DFT results

| Compound | Space group | Case | measured | Theory | Remark | Result |
|---|---|---|---|---|---|---|
| BaGeS3 | P21/c | - | BaGeS3 (orthorhombic): density 3.83 g/cm³ (calculated from X-ray cell) | r²SCAN | - | density 3.71 g/cm³; energy above competing phases -5 meV/atom; cohesive energy 4.29 eV/atom |
| Fe₄Co₃ | R3̄m, #166 | - | - | r²SCAN | - | net magnetic moment 2.37 μB per atom |
| NaSn | I4₁/acd, #142 | - | volume 29.73 Å³/atom (diffraction) | r²SCAN | - | volume 29.7 Å³ per atom |
| Tc4Al3 | I4/mmm | - | - | r²SCAN | - | net magnetic moment 0.00 μB per atom |
| Ga₂SiTe | I4̄2d, #122 | - | - | DD-r²SCANH with spin-orbit coupling | - | calculated band gap 1.29 eV |
| ZrNbSi | I4/mmm, #139 | (114) surface | - | GGA-PBEsol | - | surface energy 2.36 J/m² |
| orthorhombic Sc₂Mo₃O₁₂ | - | - | - | HSE06 | - | calculated least direct gap 5.25 eV; calculated band gap with spin-orbit coupling 5.14 eV |
| NdNiCl | P3̄m1, #164 | - | - | Boltzmann equation in r²SCAN+rVV10 | - | share of the lattice thermal conductivity that is tunnelling between modes at 300 K by the Boltzmann equation in r2SCAN 2.00 %; ratio of the lattice thermal conductivity in r2SCAN with dispersion forces at 300 K in the best direction to that in the worst 6.98; lattice thermal conductivity in its worst direction at 300 K by the Boltzmann equation in r2SCAN 0.87 W/(m K); mean width of the phonons, as a share of their frequency, in r2SCAN with dispersion forces at 300 K 1.7 %; mean lattice thermal conductivity at 300 K by the Boltzmann equation in r2SCAN 4.33 W/(m K) |
| Zr3V3N | Fd-3m | - | - | r²SCAN | - | mean ε2 of the transitions between bands from 800 to 2500 nm 50.2; mean absorption of a small sphere in water from 700 to 1350 nm 4.5 μm² per μm³; mean absorption of a small sphere in water from 400 to 700 nm 13.9 μm² per μm³ |
| ordered CaHg₀.₅Cd₀.₅S₂ | I4̄2m, #121 | - | - | r²SCAN+rVV10 | - | bulk modulus 51 GPa |
| La₂ThS₅ | Pnma, #62 | (001) surface | - | r²SCAN | - | ionization potential 6.14 eV |
| Li2CoGa8 | P4/mmm | (102) surface, no spin | - | r²SCAN | - | surface energy 0.82 J/m² |
| CaHoFe₂O₆ | Pmn2₁, #31 | - | - | r²SCAN | - | formation energy -2.56 eV per atom |
| K₂Zn₃O₄ | C2/c, #15 | - | - | an optimally tuned hybrid with spin-orbit coupling | - | calculated band gap 4.05 eV |
| Hf₂Nb₂C₃ | R3̄m, #166 | - | - | r²SCAN | - | bulk modulus 238 GPa |
| YPd₂Al₃ | P6/mmm, #191 | - | - | r²SCAN | - | calculated band gap 0.00 eV |
| TaNb₄C₄ | I4/m, #87 | - | - | r²SCAN+rVV10 | - | net magnetic moment 0.00 μB per atom |
| Sc4Ga3Sn | Imm2 | - | - | anisotropic Eliashberg theory in r²SCAN | - | superconducting temperature by anisotropic Eliashberg theory in r2SCAN 0.0 K |
| Ba₂HfO₄ | I4/mmm, #139 | - | - | HSE06 | - | lattice thermal conductivity in HSE06 at 300 K in the best direction 4.13 W/(m K) |
| CuGaSnSe₄ | I4̄, #82 | temperature: 300 | - | GGA-PBEsol | - | lattice thermal conductivity along c at 300 K by the Boltzmann equation in PBEsol 4.42 W/(m K) |
| Lu₂AgHg | Fm3̄m, #225 | - | - | r²SCAN+rVV10 | - | formation energy -0.44 eV per atom |
| Fe2Al2Sb2O9 | Pbam | - | - | r²SCAN+U | - | volume 12.8 Å³ per atom |
| SrNiGe₂ | Cmcm, #63 | (110) surface, spin-unpolarized | - | r²SCAN | - | work function 2.72 eV |
| CuCd2AlTe4 | I-42m | - | - | HSE06 | - | calculated band gap 1.84 eV |
| Cu2MgSiS4 | I-42m | - | Cu2MgSiS4 (Pmn21): band gap 3.2 eV (powder, UV/Vis/NIR diffuse reflectance) | TASK | - | calculated band gap 2.91 eV |
| Ba₄Lu₆O₁₃ | Iba2, #45 | - | - | r²SCAN | without LO-TO splitting | highest zone-center phonon frequency 745 cm⁻¹ |
| Sc₂SbTe | P6₃/mmc, #194 | - | - | Eliashberg theory (on r²SCAN's linear response, with PBEsol's spin-orbit correction) | - | Sommerfeld coefficient γ in r2SCAN, with any correction for spin-orbit coupling 7.98 mJ/(mol K²); superconducting temperature by anisotropic Eliashberg theory in r2SCAN, with any correction for spin-orbit coupling 0.0 K; electron-phonon coupling λ 0.27; superconducting temperature by isotropic Eliashberg theory in r2SCAN, with any correction for spin-orbit coupling 0.0 K; product of λ and the phonons' mean square energy in r2SCAN, with any correction for spin-orbit coupling 115 meV²; logarithmic mean energy of the phonons that couple in r2SCAN, with any correction for spin-orbit coupling 17.6 meV |
| CaNiAs₂O₇ | P2₁/c, #14 | - | - | r²SCAN+U | - | shear modulus 43 GPa; Young's modulus 112 GPa |
| Bi4InSe7 | P-3m1 | - | - | G₀W₀@r²SCAN | - | narrowing of the bands at the Fermi level by G0W0 from r2SCAN -7 %; occupied bandwidth by G0W0 from r2SCAN 0.57 eV; quasiparticle weight Z at the Fermi level by G0W0 from r2SCAN 0.722 |
| CuAu-I ordered In₀.₅Ga₀.₅As | P4̄m2, #115 | - | - | r²SCAN | - | electronic permittivity by r2SCAN 13.01 |
| fluorite CeO₂ | - | - | volume 13.18 Å³/atom (298 K, diffraction) | HSE06 | - | volume 13.1 Å³ per atom |
| PdSe | P4₂/m, #84 | - | density 7.8 g/cm³ | r²SCAN | - | density 7.68 g/cm³; energy above competing phases -22 meV/atom; cohesive energy 3.70 eV/atom; states at Fermi level 0.05 per eV per atom |